Calculated properties

When tetragonal PbGe5 (I-4m2) is calculated with r2SCAN, the volumetric mass density is 6.160 g/cm3, the average nearest-neighbor distance is 2.523 Å, the a is 4.150 Å, the c lattice constant is 17.86 Å and the ⟨d⟩ from the Pb site to its 4 NNs is 2.678 Å. We ran PBEsol on hexagonal AuCu3 (P-6m2) and found that its calculated bandgap is 0.00 eV. In experiments on AuCu3 (Fm-3m), the band gap is 0 eV (a metal, no gap). We ran PBE on ZrTi4V2N7 (R3m) (-1% biaxial strain in the (0001) plane) and found that its a is 2.983 Å, its c lattice constant is 52.10 Å, its volumetric mass density is 5.986 g/cm3, its average nearest-neighbor distance is 2.104 Å, its min. Ti–1NN distance is 2.097 Å and its longest center-to-vertex distance in the Ti coordination polyhedron is 2.130 Å. When L12 FePd3 is calculated with PET-OMat-S (machine-learned potential), the bulk modulus is 145 GPa. Measurements on FePd3 (Pm-3m) find a bulk modulus of 188 GPa (atomically ordered cubic (Cu3Au type), single crystal, high-pressure single-crystal neutron diffraction). We ran PBE on monoclinic MgCdCo2O4 (Pm) and found that its net magnetic moment μ is 0.76 μB/atom. When rhombohedral ordered Sc0.5Al0.5N (R-3m) is calculated with SevenNet-l3i5 (machine-learned potential), the cell volume per atom is 9.9 Å3/atom. When orthorhombic Ag3CuIn8 (C222) is calculated with PBE+D3(BJ), the DOS within ~0.4 eV of E_F is 0.374 states/eV per atom. We ran PBE+U on monoclinic Cu2MnGeO4 (Pc) and found that its net magnetic moment μ is 0.00 μB/atom. We ran PBE on trigonal ordered Ga0.5Al0.5N (P3m1) and found that its effective mass of electrons is 0.23 m_0. When β-silicon carbide (-1.5% uniaxial strain along [110]) is calculated with HSE06@PBE, the calculated minimum direct band gap is 5.602 eV. In experiments on unstrained SiC (cubic, F-43m), the smallest direct gap is 6.0 eV (300 K). We ran LDA on tetragonal SnS2 (tin disulfide) (P42/mnm) and found that its cell volume per atom is 22.7 Å3/atom. When tetragonal LiFeAs (lithium iron arsenide) (P4/nmm) (on the lattice of LiFeP) is calculated with r2SCAN, the DOS within ~0.2 eV of E_F is 0.433 states/eV per atom, the spin polarization ratio near the Fermi energy is 2.53 % and the highest spin magnetic moment among all atomic sites is 2.488 Bohr magnetons. When cubic GeSnO3 (Pm-3m) (on the lattice of GeTiO3) is calculated with PBE, the bulk modulus is 248 GPa. When BeSc2P2Te (P-6m2) is calculated with HSE06, the calculated minimum direct band gap is 2.242 eV. We ran LDA on h-boron nitride (P63/mmc) (+3% biaxial strain in the (0001) plane, other dimensions held) and found that its calculated bandgap is 3.16 eV. Measurements on unstrained BN (hexagonal layered, P63/mmc) find a band gap of 6.08 eV (two-photon excitation spectroscopy). We ran SevenNet-l3i5 (machine-learned potential) on tetragonal Ba2TiNbO6 (P4/mmm) and found that its bulk modulus is 156 GPa. We ran PBE on InAlPSb (R3m) and found that its a is 4.259 Å, its c lattice constant is 21.30 Å, its volumetric mass density is 4.386 g/cm3, its average nearest-neighbor distance is 2.582 Å, its min. P–1NN distance is 2.539 Å and its longest center-to-vertex distance in the P coordination polyhedron is 2.575 Å. We ran PBE on tetragonal ScSi2TaO8 (I-4m2) (-1% uniaxial strain along [001]) and found that its average Poisson strain is 0.302 %. We ran LDA on trigonal MnCoNi (P3m1) (remark: doubtful: it includes the strain energy of another functional's geometry) and found that its formation energy is 0.24 eV per atom. When a 2D sheet of MoS2 (molybdenum disulfide) (+0.8% uniaxial strain in its plane, at right angles to a shortest lattice vector) is calculated with LDA (remark: without LO-TO splitting), the highest Γ-point phonon frequency is 477 1/cm. When a 2D sheet of TiSSe (-1.2% biaxial strain in its plane) is calculated with PET-OMAD-S (machine-learned potential), the strain-induced change in total energy is 2.307 meV per atom and the mean normal membrane stress (tension positive) is -0.950 N/m. When orthorhombic Pd2As (Cmc21) (-0.75% biaxial strain in the (001) plane) is calculated with LDA, the DOS within ~0.4 eV of E_F is 0.380 states/eV per atom. When trigonal PbSi5Ge6 (P3m1) is calculated with PBEsol, the volumetric mass density is 4.750 g/cm3, the average nearest-neighbor distance is 2.426 Å, the a is 3.992 Å, the c lattice constant is 19.84 Å and the ⟨d⟩ from the Pb site to its 4 NNs is 2.643 Å. When monoclinic GeSi2N4 (P21/m) (on the lattice of SnSi2N4) is calculated with WC, the calculated minimum direct band gap is 2.561 eV. We ran PBE on tetragonal Ni9Al3C (P4/mmm) (-2.4% biaxial strain in the (001) plane) and found that its a is 3.619 Å, its c lattice constant is 10.86 Å, its volumetric mass density is 7.254 g/cm3, its average nearest-neighbor distance is 2.232 Å, its min. Ni–1NN distance is 1.810 Å and its longest center-to-vertex distance in the Ni coordination polyhedron is 2.559 Å. When monoclinic Mo4S3Se2Te3 (Pm) (+3% biaxial strain in the (001) plane, other dimensions held) is calculated with PBE+D3(BJ), the calculated minimum direct band gap is 0.932 eV. We ran PBE on FeO (Fm-3m) (started as I4/mmm) (remark: doubtful: it includes the strain energy of another functional's geometry) and found that its energy difference ΔE vs. the rock salt (B1) structure is 0.02 meV per atom. When trigonal Pb2Cd4Se3Te3 (P3m1) is calculated with AM05, the calculated minimum direct band gap is 0.447 eV. We ran PBEsol on monoclinic Au7Zn (P2/m) (-1.5% uniaxial strain along [010]) and found that its cell volume per atom is 16.6 Å3/atom. We ran PBEsol on GeSi3C4 (R3m) (at 15 GPa) and found that its cell volume per atom is 10.1 Å3/atom. When monoclinic WCrO6 (P21) (+1.8% shear strain between [001] and [100]) is calculated with PBEsol, the strain-induced change in total energy is 0.713 meV per atom and the stress in shear is 0.981 GPa. We ran PBEsol on tetragonal Ag2InGaSe4 (I-4) and found that its C44 is 21.74 GPa, its isotropic Poisson ratio (VRH) is 0.370, its longitudinal wave speed c_L in a polycrystal is 3.697 km/s, its polycrystalline transverse sound velocity is 1.681 km/s and its θ_D from elastic constants is 191.1 K.